DFT results

Task: estimate the HSE06 hybrid DFT result for MoK₃O₅ (P4/nmm, tetragonal).
Answer: calculated minimum vertical gap between the valence and conduction bands 3.55 eV, mass per unit volume 2.61 g/cc and energy relative to competing phases 64 meV atom⁻¹

Task: estimate the revTPSS result for Ni5B4 (P21/m).
Answer: net magnetic moment μ 0.00 μB per atom

Q: What does r2SCAN+D4 give for a Ta₂Sb₃Se₂S₂(0 0 1) slab (P-1, triclinic)?
A: The vacuum work function is 5.81 eV.

Q: What does r2SCAN meta-GGA give for a Pb₅Zr₁₂C₈(0001) slab (P6₃/mmc, hexagonal) (remark: on (0001), next to Pb)?
A: The dissociative adsorption barrier of gas-phase H₂O (r2SCAN) is 1.44 eV, the energy barrier for H₂O dissociation from the molecularly adsorbed state (r²SCAN) is 1.54 eV, the transition-state (TS) energy for H₂O splitting at the r2SCAN level is 1.44 eV and the energy of dissociatively adsorbed H₂O with adjacent fragments, using the r²SCAN functional is 1.05 eV.

Task: estimate the r2SCAN meta-GGA result for a hexagonal PbPt(10-10) slab.
Answer: H adsorption energy (r2SCAN) -0.48 eV

Task: estimate the HSE06 hybrid DFT result for AmZnCsSe₂S (Cmcm, orthorhombic).
Answer: calculated bandgap 1.17 eV

Task: estimate the r2SCAN meta-GGA result for CaN2 (I4/mmm).
Answer: volume per atom 12.9 Å^3/atom

Q: What does r2SCAN meta-GGA give for a MoTi₁₅Pb₈O₄₀(1 0 0) slab (Cm, monoclinic) (remark: may be polar)?
A: The surface energy γ is 0.48 J m-2.

Task: estimate the r2SCAN+rVV10 result for the (120) surface of CdBe4Te5 (I-4).
Answer: E_vac − E_VBM 5.55 eV

Task: estimate the HSE06+D3 result for YRbSeS (R3m, rhombohedral).
Answer: net magnetic moment μ 0.00 μB per atom

Q: What does r2SCAN meta-GGA give for W₄TaC₅ (Amm2, orthorhombic)?
A: The volume per atom is 10.6 Å^3/atom.

Task: estimate the HSE06 hybrid DFT result for ThNa₂Cl₆ (P4₂/mnm, tetragonal).
Answer: calculated bandgap 6.17 eV

Task: estimate the r2SCAN+rVV10 result for a Sn₂HgLi₂F₁₂(11-20) slab (R-3, rhombohedral).
Answer: surface energy γ 0.56 J m-2

Q: What does r2SCAN meta-GGA give for V₃InCd₂Ag₂O₁₂ (Cc, monoclinic)?
A: The E_form is -1.91 eV/atom.

Q: What does DFT (PBEsol) give for an AlCoLa(2 0 1) slab (C2/m, monoclinic) (spin polarisation off)?
A: The vacuum work function is 3.74 eV.

Q: What does r2SCAN+rVV10 give for the (211) surface of CdAs2 (I4122)?
A: The surface energy γ is 0.66 J m-2.

Q: What does r2SCAN+rVV10 give for NbCrCoNiO₆ (R3, rhombohedral)?
A: The net magnetic moment μ is 0.40 μB per atom.

Task: estimate the r2SCAN+rVV10 result for AlZr3Si2Te3 (Pmmn).
Answer: net magnetic moment μ 0.00 μB per atom

Task: estimate the r2SCAN meta-GGA result for a Ni₈Y₃Ge₈(1 0 7) slab (P4/mmm, tetragonal) (spin polarisation off).
Answer: surface energy γ 1.16 J m-2

Task: estimate the r2SCAN meta-GGA result for ψ-In₂Au₃.
Answer: volume per atom 21.2 Å^3/atom

Task: estimate the r2SCAN meta-GGA result for a Zr₇Hf₂Mg₃Li₁₂N₁₈(1 1 0) slab (Cm, monoclinic).
Answer: surface energy γ 1.75 J m-2

Task: estimate the r2SCAN meta-GGA result for TlGa₃B₄O₁₂ (R-3, rhombohedral).
Answer: mass per unit volume 5.82 g/cc, energy relative to competing phases 10 meV atom⁻¹ and atomisation energy per atom 5.65 eV/atom

Q: What does HSE06 hybrid DFT give for wurtzite indium nitride?
A: The volume per atom is 15.4 Å^3/atom.
In experiments on InN (P63mc), the volume is 15.39 Å³/atom (diffraction).

Q: What does HSE06 hybrid DFT give for ordered Mg₀.₅Zn₀.₅GaAlTeSe₃ (Cmm2, orthorhombic)?
A: The calculated bandgap is 1.45 eV.